{"compound": "ordered In₀.₈Al₀.₂As₀.₄Sb₀.₆", "space_group": "Cm, monoclinic", "method": "PET-MAD-S 1.6 (machine-learned potential)", "bulk modulus [GPa]": 49}
{"compound": "ZnMgAsCl", "space_group": "P3m1, trigonal", "system": "2D sheet, 3-layer stack", "method": "PBE+D3(BJ)", "mean distance to the nearest neighbour [Å]": 2.464, "height between the outermost atoms [Å]": 16.90, "mean spacing of the layers [Å]": 6.638}
{"compound": "Ti₂TaC₃", "space_group": "Immm, orthorhombic", "method": "PET-MAD-S 1.6 (machine-learned potential)", "formation energy [eV per atom]": -1.00}
{"compound": "PdTe2", "space_group": "P-3m1", "system": "(10-10) surface, 14.2 Å film", "method": "PBE", "work function [eV]": 4.79}
{"compound": "Ni₂LuGe₂", "space_group": "I4/mmm, tetragonal", "system": "(100) slab, 4.0 Å thick film", "method": "r²SCAN", "density of states within about 0.2 eV of the Fermi level [states/eV per atom]": 0.538}
{"compound": "TiNbAl6", "space_group": "P4/mmm", "system": "Sn substituting for Al (next to 8 Al and 4 Nb), 1 in 24", "method": "PBEsol", "density of states within about 0.4 eV of the Fermi level [states/eV per atom]": 0.300}
{"compound": "MoGe", "space_group": "P213", "method": "PBEsol", "volume [Å³ per atom]": 15.1}
{"compound": "TiNbTaN₃", "space_group": "P3, trigonal", "system": "Vac_{Ta}⁰ defect, supercell of 36 atoms", "method": "RPBE", "density of states within about 0.4 eV of the Fermi level [states/eV per atom]": 0.313}
{"compound": "HfLa₂BaO₆", "space_group": "P2₁/c, monoclinic", "method": "PBEsol", "formation energy [eV per atom]": -3.35}
{"compound": "NbTaCN", "space_group": "P3, trigonal", "system": "Vac_{Nb}⁰ defect (3-fold site), supercell of 36 atoms", "method": "PBE", "mean outward shift of the defect site's first shell of neighbours [Å]": 0.223, "largest shift of a host atom [Å]": 0.223}
{"compound": "Mn₃Ge", "space_group": "Pm-3m, cubic", "system": "(111) slab, 6.2 Å thick film", "method": "PBEsol", "mean distance to the nearest neighbour [Å]": 2.478, "distance between the film's outermost nuclei [Å]": 4.449, "shortest distance between two atoms [Å]": 2.460}
{"compound": "ordered Ga₀.₆Al₀.₄As₀.₄Sb₀.₆", "space_group": "R3m, rhombohedral", "system": "(11-20) slab, 6.4 Å thick film", "method": "LDA", "remark": "doubtful: it includes the strain energy of another functional's geometry", "surface energy [J/m²]": 0.73}
{"compound": "HfSiC₂", "space_group": "P3m1, trigonal", "method": "GLLB-SC", "hole mass (harmonic mean over directions) [m_e]": 1.474}
{"compound": "CdI2-type SnSe₂", "method": "LDA", "volume [Å³ per atom]": 24.6, "experiment": "volume = 25.64 Å³/atom (diffraction)"}
{"compound": "ordered Ge₀.₇₅Si₀.₂₅", "space_group": "C2/m, monoclinic", "method": "PBEsol", "volume [Å³ per atom]": 22.1}
{"compound": "TiWO₄", "space_group": "Pmma, orthorhombic", "system": "(100) slab, 5.9 Å thick film", "method": "LDA", "density of states within about 0.2 eV of the Fermi level [states/eV per atom]": 0.183}
{"compound": "GeSe₂", "space_group": "Pa-3, cubic", "method": "PBEsol", "volume [Å³ per atom]": 24.2}
{"compound": "BiFe₂V₂Sb", "space_group": "P-4m2, tetragonal", "method": "LDA", "calculated band gap [eV]": 0.23}
{"compound": "hexagonal FeTe", "space_group": "P6₃/mmc, hexagonal", "method": "LDA", "magnetic moment [μB per atom]": 1.01}
{"compound": "La2SbBi", "space_group": "R-3m", "method": "PET-OMat-S (machine-learned potential)", "elastic constant C44 [GPa]": 38.36, "Poisson's ratio (Hill average)": 0.281, "longitudinal speed of sound in a polycrystal [km/s]": 3.379, "transverse speed of sound in a polycrystal [km/s]": 1.863, "elastic Debye temperature [K]": 187.2}
{"compound": "SnZr₃S₈", "space_group": "P-3m1, trigonal", "method": "WC", "density of states within about 0.4 eV of the Fermi level [states/eV per atom]": 0.133}
{"compound": "KNaGeF6", "space_group": "F-43m", "method": "HSE06@PBE", "calculated smallest direct gap [eV]": 8.034}
{"compound": "DyAl2", "space_group": "Fd-3m", "system": "Hg substituting for Al, 25% Hg", "method": "PBE", "net spin moment of the cell [μB]": 9.526, "largest spin moment on one atom [μB]": 4.575}
{"compound": "ordered PtGe₀.₅Si₀.₅", "space_group": "P2₁/m, monoclinic", "method": "PBE", "remark": "doubtful: it includes the strain energy of another functional's geometry", "formation energy [eV per atom]": -0.55}